{"compound": "WOs₃Ir₃", "space_group": "#176", "system": "(213̄0) surface plane", "method": "r²SCAN", "work function [eV]": 5.1}
{"compound": "LaCoSi", "space_group": "P213", "system": "(100) surface, no spin", "measured": "LaCoSi (P4/nmm): work function 2.7 eV", "method": "r²SCAN", "work function [eV]": 3.2}
{"compound": "MgAl₂Ge₂", "space_group": "#164", "system": "(101̄0) surface plane", "method": "r²SCAN", "work function [eV]": 3.6}
{"compound": "BaLa2O2N", "space_group": "P-3m1", "system": "(01-12) surface", "method": "r²SCAN+rVV10", "work function [eV]": 2.4}
{"compound": "NiPt₂Si₃", "space_group": "#62", "system": "(230) surface plane, NSP calculation", "method": "r²SCAN", "work function [eV]": 5.2}
{"compound": "Fe₂CoSi₃", "space_group": "#65", "system": "(151) surface plane", "method": "r²SCAN", "work function [eV]": 4.7}
{"compound": "LaCu₄P₃", "space_group": "#129", "system": "(103) surface plane", "method": "r²SCAN", "work function [eV]": 3.6}
{"compound": "Zr₆Ru₆OsAl", "space_group": "#148", "system": "(145̄0) surface plane", "method": "r²SCAN", "work function [eV]": 4.3}
{"compound": "NaNbTe₂", "space_group": "#11", "system": "(101̄) surface plane", "method": "r²SCAN+rVV10", "work function [eV]": 4.3}
{"compound": "TaGaAl₂", "space_group": "#139", "system": "(112) surface plane", "method": "r²SCAN", "work function [eV]": 4.4}
{"compound": "TaNi", "space_group": "#51", "system": "(001) surface plane", "method": "r²SCAN", "work function [eV]": 5.0}
{"compound": "Hf₂NbSi₂", "space_group": "#127", "system": "(310) surface plane", "method": "r²SCAN", "work function [eV]": 4.2}
{"compound": "UTaC₂", "space_group": "#62", "system": "(010) surface plane", "method": "r²SCAN", "work function [eV]": 3.1}
{"compound": "CsPd₂Rh₂O₈", "space_group": "#84", "system": "(100) surface plane", "method": "r²SCAN", "work function [eV]": 5.1}
{"compound": "Ti4Mn2CoSn", "space_group": "R-3m", "system": "(11-20) surface", "method": "r²SCAN", "work function [eV]": 4.2}
{"compound": "CsLi₂Sb", "space_group": "#164", "system": "(0001) surface plane", "method": "r²SCAN+rVV10", "work function [eV]": 1.6}